Simulation summary

layered hexagonal aluminum nitride (space group #194), +2.4% uniaxial deformation along [0001] by MACE-MPA-0+D3(BJ) (machine-learned potential) => volume 9.8 Å³/atom; vs experiment: unstrained AlN (P63mc): volume = 10.43 Å³/atom (diffraction)